First-principles data

- Sc2AlBN4 (space group No. 6): MACE-MPA-0 (machine-learned potential) mean atomic volume 10.6 Å3/atom
- Cu4ZnHgGe2S2Se6 (space group Cm): PBEsol mean atomic volume 21.3 Å3/atom
- AgCuSe6 (space group C2/m), -1% biaxial strain in the (100) plane: rev-vdW-DF2 mean atomic volume 24.1 Å3/atom
- Ni3Sb4 (space group No. 12), under 7.5 GPa: PET-MAD-S 1.6 (machine-learned potential) mean atomic volume 17.3 Å3/atom
- HfTiS3Se (space group No. 6), (100) in-plane biaxial strain of +1.5%: rev-vdW-DF2 mean atomic volume 21.6 Å3/atom
- Ba4Mg3Zn (space group P4/mmm): HSE06 mean atomic volume 40.3 Å3/atom
- B2PSb (space group No. 122): PBEsol mean atomic volume 14.3 Å3/atom
- CaSnCl4 (space group No. 12): r2SCAN+rVV10 mean atomic volume 28.4 Å3/atom
- CS2 (space group Cmce): r2SCAN+D3(BJ) mean atomic volume 25.7 Å3/atom
- ordered SnS0.75Se0.25 (space group No. 38), under 6 GPa: rev-vdW-DF2 mean atomic volume 22.2 Å3/atom
- Fe4Co6NiPd5 (space group P-1): EAM (force field) (remark: doubtful: this method may have relaxed the cell to another structure than the given one) mean atomic volume 12.5 Å3/atom
- Ge6Se5Te (space group No. 12), (010) in-plane biaxial strain of -3%: MACE-MPA-0 (machine-learned potential) mean atomic volume 22.8 Å3/atom
- YZnAl (space group No. 194): r2SCAN+SOC mean atomic volume 20.6 Å3/atom
- Mn5CoSi6 (space group No. 71): HSE06 (remark: not the ground state; doubtful) mean atomic volume 14.0 Å3/atom
- MgCdHg2Se4 (space group No. 99): BEEF-vdW mean atomic volume 24.4 Å3/atom
- Rb3RuH6 (space group Fm-3m), at 3 GPa: r2SCAN mean atomic volume 15.4 Å3/atom
- PtAu4Cu3 (space group No. 47): PET-OMat-S (machine-learned potential) mean atomic volume 15.5 Å3/atom
- In3Ga2P2As3 (space group No. 44): PBEsol mean atomic volume 24.8 Å3/atom
- GaAlBAs2P (space group No. 1), ordered, space group P1, 50% unlike pairs: PBEsol (remark: doubtful: it relaxed to a cell whose proportions differ from the given one's by over 8%) mean atomic volume 18.6 Å3/atom
- Pd6PtGe4 (space group P3m1): PET-OMat-S (machine-learned potential) mean atomic volume 16.7 Å3/atom
- AlIn (space group Pmma): PET-OMAD-S (machine-learned potential) mean atomic volume 21.2 Å3/atom
- MgNi2O3 (space group No. 12): HSE06 mean atomic volume 9.2 Å3/atom
- Fe2MnPd (space group No. 225): SevenNet-l3i5 (machine-learned potential) mean atomic volume 12.4 Å3/atom
- CoNi3Si4 (space group R3), +3% biaxial strain in the (11-20) plane: MACE-MPA-0 (machine-learned potential) mean atomic volume 11.4 Å3/atom
- 3R-ScCuO2, (11-20) in-plane biaxial strain of +4.5%: HSE06 mean atomic volume 13.7 Å3/atom; vs experiment: unstrained ScCuO2 (R-3m): volume = 12.75 Å³/atom (diffraction)
- KAg3HgC6N6 (space group No. 149): PBEsol (remark: doubtful: it relaxed to a cell whose proportions differ from the given one's by over 8%) mean atomic volume 19.6 Å3/atom
- simple cubic barium bismuthate: r2SCAN mean atomic volume 16.7 Å3/atom; vs experiment: BaBiO3 (C2/m): volume = 16.51 Å³/atom (diffraction)
- TaCu2 (space group No. 139): HSE06 mean atomic volume 14.0 Å3/atom
- Ba2ZnSeO6 (space group No. 225), uniaxially strained by +2.4% along [001]: BEEF-vdW mean atomic volume 13.4 Å3/atom
- ScHfAu4Si2 (space group No. 38): vdW-DF3-opt2 mean atomic volume 17.4 Å3/atom
- Mn2HgS2Te (space group Imm2): MACE-MPA-0 (machine-learned potential) (remark: not the ground state) mean atomic volume 26.7 Å3/atom
- ZrV2C2 (space group Immm): rVV10 mean atomic volume 12.6 Å3/atom